DFT results

trigonal Ge₂Si (P3m1, trigonal) was studied in LDA, where its atomic volume equals 21.0 Å^3/atom. Measurements on Sb (R-3m) find a volume of 30.21 Å³/atom (299 K, diffraction). rhombohedral elemental antimony was studied in PBE, where its atomic volume equals 31.8 Å^3/atom. orthorhombic Fe₄Co (Fmmm, orthorhombic) was studied in PBE, where its atomic volume equals 11.5 Å^3/atom. Within PET-OMat-S (machine-learned potential), SnGe (C2/m) (+4.5% biaxial strain in the (010) plane) is found to have an atomic volume of 24.1 Å^3/atom.